Q: What does PBE+D3(BJ) give for ordered Ti₀.₅Hf₀.₅S₂ (P3̄m1)?
A: The V/N is 19.8 Å3/atom.

Task: estimate the LAK result for La2ScTiO6 (Fm-3m).
Answer: V/N 13.2 Å3/atom

Task: estimate the LDA result for Pb₂SnI₆ (P3̄m1) (+3% (0001) biaxial strain).
Answer: V/N 38.6 Å3/atom

Q: What does PBE+D3(BJ) give for tin monoxide (SnO) (Cmc2₁) (1 GPa)?
A: The V/N is 16.9 Å3/atom.
In the lab, SnO (Cmc21) at ambient pressure shows a volume of 19.88 Å³/atom (diffraction).

Q: What does PET-OMat-S (machine-learned potential) give for ScVNb₂O₈ (C222)?
A: The V/N is 13.3 Å3/atom.

Task: estimate the PBEsol result for Pt₃PdGe₂Si₂ (Pm) (-1.6% [100] uniaxial strain).
Answer: V/N 15.4 Å3/atom

Q: What does SevenNet-l3i5 (machine-learned potential) give for MgGeO3 (I4/mcm) (at 10 GPa)?
A: The V/N is 9.4 Å3/atom.
When MgGeO3 (C2/c) at ambient pressure is measured, the volume is 10.88 Å³/atom (293 K, diffraction).

Q: What does PBE give for Ba₂SnTiO₆ (P4/mmm) (+1% [100] uniaxial strain)?
A: The V/N is 14.2 Å3/atom.

Q: What does PET-OMat-S+D3(BJ) (machine-learned potential) give for In₂GaSe₂S (Cm) (+2.4% (100) biaxial strain)?
A: The V/N is 27.7 Å3/atom.

Q: What does PET-MAD-S 1.6 (machine-learned potential) give for magnesium sulfate (MgSO₄) (Cmcm) (-0.75% [010] uniaxial strain)?
A: The V/N is 11.0 Å3/atom.
As measured, unstrained MgSO4 (Cmcm) has a volume of 11.03 Å³/atom (300 K, diffraction).

Q: What does PET-MAD-S 1.6 (machine-learned potential) give for lithium indium telluride (LiInTe₂) (P3m1) (+2.25% (0001) biaxial strain)?
A: The V/N is 33.9 Å3/atom.

Q: What does PET-OMat-S (machine-learned potential) give for GdYBi2 (R-3m)?
A: The V/N is 32.4 Å3/atom.

Q: What does PBE give for LaAsTe₃ (P2₁/m) (-1.5% [100] uniaxial strain)?
A: The V/N is 30.9 Å3/atom.

Q: What does PET-OMat-S (machine-learned potential) give for NiAs-type chromium monotelluride?
A: The V/N is 23.3 Å3/atom.
Experimentally, it has a volume of 21.31 Å³/atom (diffraction).

Task: estimate the LDA result for delta′-NbN (P63/mmc).
Answer: V/N 10.3 Å3/atom
In experiments on NbN (P63/mmc), the volume is 10.55 Å³/atom (diffraction).

Q: What does SevenNet-0+D3(BJ) (machine-learned potential) give for Al₃As₂Sb (P3m1)?
A: The V/N is 24.7 Å3/atom.